Simulation summary

Cd1 Ge2 Na2 S6 [Cc]
functional: r2SCAN0
calculated band gap: 4.49 eV

Te1 Zn1
functional: revTPSS
calculated band gap: 1.44 eV
lab value: band gap 2.3 eV (bulk)

B12 Ga3 I1 K3 S12 Sm1 [P6322]
functional: HSE06 hybrid DFT
remark: 4f levels left out
calculated band gap: 3.42 eV
lab value: optical gap 2.35 eV (diffuse reflectance)

TiS3 [P21/m], on the r2SCAN+rVV10 structure
functional: HSE06 hybrid DFT
calculated band gap: 1.08 eV
lab value: band gap 1.3 eV

half-Heusler TiCoSb
functional: r2SCAN, corrected for spin-orbit coupling
calculated band gap: 1.18 eV

Na2 O7 Ti3 [P21/m]
functional: vdW-DF3-opt2
calculated band gap: 3.11 eV
lab value: optical gap 3.7 eV (pristine, undoped, UV-vis diffuse reflectance)

In1 K1 S2 [C2/c], on the r2SCAN+rVV10 structure
functional: HSE06 hybrid DFT
calculated band gap: 3.24 eV

chalcopyrite CdGeP2 [I-42d], on the r2SCAN structure
functional: G₀W₀@r2SCAN
calculated band gap: 1.65 eV
lab value: band gap 1.8 eV (0 K)

Re4Si7 [Cm]
functional: HSE06+D3
calculated band gap: 0.32 eV
lab value: ReSi1.75 (alloy): band gap 0.16 eV (single crystal, from high-temperature intrinsic region, resistivity vs temperature)

H3 O4 P1 [P21/c]
functional: r2SCAN+rVV10
calculated band gap: 6.66 eV

Li2CdGeS4 [Pmn21], on the r2SCAN structure
functional: PBE0
calculated band gap: 4.15 eV
lab value: band gap 3.05 eV (powder, diffuse reflectance)

B1 N1 [F-43m]
functional: AM05
calculated band gap: 4.30 eV
lab value: band gap 6.0 eV (cubic, uncertainty 0.5 eV, X-ray emission spectra)

cubic TlMnCl3
functional: PBE0
calculated band gap: 5.73 eV

O3 Sr1 Zr1 [Pnma], on the r2SCAN structure
functional: G₀W₀@HSE06
calculated band gap: 6.31 eV

orthorhombic LaRhO3
functional: HSE06+D3
calculated band gap: 2.20 eV
lab value: band gap 1.35 eV

Bi2 Cd1 S4 [C2/m], on the r2SCAN+rVV10 structure
functional: PBE0
calculated band gap: 2.60 eV